Calculated properties

B3 ZnO, biaxially strained by +2% in the (111) plane | GW (G₀W₀@PBE) | theoretical band gap: 1.52 eV; vs experimental value: unstrained ZnO (zinc blende, F-43m): band gap = 3.27 eV
TiO2 (space group Pca21), on the lattice of ZrO2 | HSE06 hybrid DFT | theoretical band gap: 3.58 eV; vs experimental value: unstrained TiO2 (anatase, I41/amd): band gap = 3.2 eV (bulk)
SnGeSTe (space group R3m) | DFT (PBEsol) | theoretical band gap: 0.18 eV
NbMoRu$_{2}$ (space group P4/mmm), biaxially strained by +0.75% in the (100) plane | MS2 | theoretical band gap: 0.00 eV
Pd$_{2}$TeSe$_{3}$ (space group P2$_{1}$), biaxially strained by -2.25% in the (010) plane | DFT (PBE) | theoretical band gap: 0.00 eV
zincblende ZnS | PW91 | theoretical band gap: 2.18 eV; vs experimental value: band gap = 3.7 eV (295 K, optical transmission)
K$_{2}$ClBr (space group R$\bar{3}$m), biaxially strained by +2.25% in the (0001) plane | HSE06@PBE | theoretical band gap: 5.82 eV
YAu$_{2}$ (space group P6/mmm), at 3 gigapascals | DFT (PBEsol) | theoretical band gap: 0.00 eV
Na$_{6}$AsPS$_{4}$Se$_{4}$ (space group P1), biaxially strained by +1% in the (001) plane | HSE06@PBE | theoretical band gap: 2.00 eV
MgCd$_{2}$ZnTe$_{4}$ (space group Pm), at 3 gigapascals | GLLB-SC | theoretical band gap: 2.02 eV
Pb2TeS (space group P-4m2) | PBE0 | theoretical band gap: 1.28 eV
Sc$_{2}$Te$_{3}$, 2D sheet | HSE06 hybrid DFT | theoretical band gap: 1.33 eV